Simulation summary

crystal & space group & case & observed & theory & remark & result \\
\hline
Sn$_{2}$SeS$_{3}$ & - & neutral antisite sulfur on the selenium sublattice ($\mathrm{S_{Se}}$) in a sheet, 36-atom cell, μ$_{i}$ = μ$_{i}$(pure element) & - & DFT-r2SCAN & doubtful: it includes the strain energy of another functional's geometry & energy of formation -0.1 eV \\
In2AlNSb2 & P3m1 & (11-20) surface, 4.1 Å film & - & optB88-vdW & - & calculated E$_{gap}$ 1.6 eV \\
D03 Fe$_{3}$Ni & - & substitutional silver on the nickel site ($\mathrm{Ag_{Ni}}$), site fraction 1/8 & - & DFT-PBEsol & - & substitution energy E$_{sub}$ 1.6 eV \\
Cs2Te3 & Cc & neutral Te vacancy (7-fold site), 30-atom cell, Cs-rich & - & PET-OMat-S (machine-learned potential) & - & energy of formation -0.7 eV \\
In$_{2}$CTe & R3m & (11-20) surface plane, 6.0 Å slab & - & DFT-PBE & - & electron affinity χ 4.4 eV \\
NaSb & P2$_{1}$/c & (0 0 1) surface plane, 11.2 Å slab & - & PET-MAD-S 1.6+D3(BJ) (machine-learned potential) & - & surface energy γ 0.4 J/m^2 \\
molybdenum (Mo) & - & - & - & r²SCAN+rVV10 & - & electronic density of states near the Fermi level (within about 0.2 eV) 0.566 states/eV per atom; mean carrier speed at the Fermi energy 8.368 10⁵ m/s \\
In$_{2}$Ga$_{2}$SSe$_{3}$ & P3m1 & - & - & PBE+D3(BJ) & - & isotropic shear modulus μ (Hill approximation) 16.22 GPa; isotropic Young's modulus in the Voigt–Reuss–Hill (VRH) scheme 41.07 GPa; C11 75.34 GPa; C12 22.40 GPa \\
Bi$_{2}$Sb$_{2}$Se$_{3}$Te$_{3}$ & C2/m & - & - & MACE-MPA-0+D3(BJ) (machine-learned potential) & - & isotropic shear modulus μ (Hill approximation) 16.19 GPa; isotropic Young's modulus in the Voigt–Reuss–Hill (VRH) scheme 41.65 GPa; Poisson's ratio (Hill) 0.287 \\
TiMoTe$_{2}$Se$_{2}$ & - & 2D sheet & - & DFT-HSE06 & - & calculated E$_{gap}$ 0.4 eV \\
tiemannite (mercury selenide) & - & - & volume = 27.98 Å³/atom (diffraction) & RPBE+D3 & - & average volume per atom 30 Å³ per atom \\
CdI2-type magnesium bromide & P-3m1 & 2D sheet, 1L & - & PBE+D3(BJ) & - & E$_{vac}$ − E$_{VBM}$ 7.3 eV \\
HfZr$_{2}$CN$_{2}$ & P3m1 & substitutional vanadium on the hafnium site, site fraction 1/4 & - & DFT-PBE & - & substitution energy E$_{sub}$ 1.9 eV \\
AgFeAs & P4/nmm & (0 0 1) surface plane, 6.1 Å slab & - & DFT-PBE & doubtful & electronic density of states near the Fermi level (within about 0.2 eV) 0.573 states/eV per atom \\
Ti$_{5}$V$_{3}$Si$_{8}$ & Cmmm & neutral vacancy on the silicon sublattice ($\mathrm{v_{Si}}$) (next to 4 Si, 6 Ti and 2 V), 32-atom cell, μ$_{i}$ = μ$_{i}$(pure element) & - & DFT-r2SCAN & - & energy of formation 1.9 eV \\
corundum-type indium oxide & R-3c & (0001) surface plane, 4.8 Å slab & In2O3 (Ia-3): ionisation energy = 8.15 eV & DFT-PBE & - & E$_{vac}$ − E$_{VBM}$ 5.5 eV \\
hafnium germanate (HfGeO$_{4}$) & Cmmm & (1 0 0) surface plane, 9.7 Å slab & - & MACE-MPA-0+D3(BJ) (machine-learned potential) & - & surface energy γ 1.1 J/m^2 \\
Ti$_{2}$PdZn & P4/mmm & substitutional cadmium on the palladium site ($\mathrm{Cd_{Pd}}$), biaxial ε$_{∥}$ = -1% on (001), doping level 1/8 & - & DFT-PBEsol & - & electronic density of states near the Fermi level (within about 0.4 eV) 1.065 states/eV per atom \\
RbF & Fm-3m & (001) surface, 10.9 Å film & - & DFT (LDA) & - & surface energy γ 0.2 J/m^2 \\
NaInSe$_{2}$ & R-3m & (11-20) surface plane, 7.9 Å slab & - & vdW-DF & - & E$_{vac}$ − E$_{VBM}$ 5.5 eV \\
orthorhombic Hf$_2$SrBaO$_6$ & Cmmm, no. 65 & - & - & DFT-PBE & - & harmonic average of the effective mass of holes over crystal directions 1.304 m_0; isotropic shear modulus μ (Hill approximation) 94.83 GPa; isotropic Young's modulus in the Voigt–Reuss–Hill (VRH) scheme 234.9 GPa; highest zone-center phonon frequency of the computed cell 763.0 cm⁻¹; Poisson's ratio (Hill) 0.238; longitudinal wave speed c$_{L}$ in a polycrystal 5.968 km s⁻¹ \\
In2SeS & R3m & sheet, 1 layer & - & PBE+D3 & - & calculated E$_{gap}$ 1.7 eV \\
sphalerite-type cadmium selenide & - & (1 1 0) surface plane, 6.6 Å slab & - & DFT-PBEsol & doubtful: it includes the strain energy of another functional's geometry & surface energy γ 0.4 J/m^2 \\
GaAlO$_{3}$ & R-3 & - & - & MACE-MPA-0+D3(BJ) (machine-learned potential) & - & average volume per atom 9 Å³ per atom \\